How well do first-principles methods describe C4H7NO4 (P21)?

Volume. Measurements give 8.23 Å³/atom (100 K, diffraction) and 8.42 Å³/atom (diffraction). Calculations give 7.91 Å³/atom with r2SCAN+rVV10.

Formation energy. In the lab it is -970 kJ/mol, or -0.63 eV per atom (formation enthalpy). Calculations give -0.694 eV/atom with r2SCAN+rVV10.